When the manganese nickel copper germanide MnNiCuGe2 (space group Pmma) is calculated with r2SCAN meta-GGA, the computed band gap is 0.00 eV.
We ran HSE06 hybrid DFT on Na2SeO4 (space group Fddd) and found that its computed band gap is 5.69 eV.
When LiZnIn intermetallic (space group Pmma) is calculated with r2SCAN meta-GGA, the computed band gap is 0.00 eV.
We ran HSE06 hybrid DFT on the cesium copper indium telluride CsCu2InTe3 (space group Ama2) and found that its computed band gap is 0.40 eV.
We ran HSE06 hybrid DFT on the rubidium silver gold selenide RbAgAu2Se2 (space group C2/m) and found that its computed band gap is 1.89 eV.
We ran DD-r2SCANH with spin-orbit coupling on LiBi(CO3)2 (space group Pmn2_1) and found that its computed band gap is 5.21 eV.
We ran DD-r2SCANH with spin-orbit coupling on Cd2SbI (space group I-42d) and found that its computed band gap is 1.59 eV.
We ran PBE0 on the silver niobium molybdenum oxide AgNbMoO6 (space group P-42_1m) and found that its computed band gap is 4.27 eV.
When RbAu(IO3)4 (space group C2) is calculated with DD-r2SCANH with spin-orbit coupling, the computed band gap is 4.37 eV. Experiment gives it a band gap of 2.5 eV.
When OsAl2 (space group I4/mmm) is calculated with r2SCAN meta-GGA, the computed band gap is 0.46 eV.
When the bismuth chloride BiCl3 (space group Pnma) is calculated with HSE06 hybrid DFT, the computed band gap is 4.29 eV.
We ran r2SCAN+rVV10 on RbBiS2 (space group C2/c) and found that its computed band gap is 1.90 eV. When RbBiS2 (R-3m) is measured, the band gap is 1.36 eV (300 K, thermal gap).